Computed values

- TlSe-type InGaTe2 (I4/mcm): r²SCAN+rVV10 modulus of volume elasticity 27 GPa
- Ti3WN4 (Pm-3m): r2SCAN meta-GGA modulus of volume elasticity 320 GPa
- bismuth ferrite (P4mm): r²SCAN+U modulus of volume elasticity 98 GPa; vs lab value: BiFeO3 (R3c): bulk modulus 100 GPa (powder, synchrotron XRD in a diamond anvil cell at room temperature)
- Sr3Ti2O5F4 (I4/mmm): r2SCAN meta-GGA modulus of volume elasticity 113 GPa
- scandium pyrogermanate (Fd-3m): r2SCAN meta-GGA modulus of volume elasticity 235 GPa
- Ba2BiInO6 (Fm-3m): r2SCAN meta-GGA modulus of volume elasticity 130 GPa
- lukechangite Na3Ce2(CO3)4F: r²SCAN+U modulus of volume elasticity 83 GPa
- tetragonal SZO (I4/mcm): r2SCAN meta-GGA modulus of volume elasticity 155 GPa; vs lab value: SrZrO3 (Pnma): bulk modulus 157 GPa (powder, quoted from McKnight et al. and Knight and Bull)
- A15 Nb3Ge (Pm-3n): r2SCAN meta-GGA (remark: In frozen waves, with the same functional and other k-points, the mode nearest to the one at 26i cm⁻¹ lies at 5, so that frequency is doubtful; In frozen waves, with the same functional and other k-points, the mode nearest to the one at 108 cm⁻¹ lies at 121, so that frequency is doubtful) modulus of volume elasticity 181 GPa
- Ge2Sb2Te5 (Cm): r²SCAN+rVV10 modulus of volume elasticity 32 GPa; vs lab value: Ge2Sb2Te5 (Fm-3m): bulk modulus 39 GPa (X-ray diffraction under pressure)
- diplatinum silicide (P-62m): r2SCAN meta-GGA modulus of volume elasticity 215 GPa
- AlTa3N4 (Pm-3m): r2SCAN meta-GGA modulus of volume elasticity 314 GPa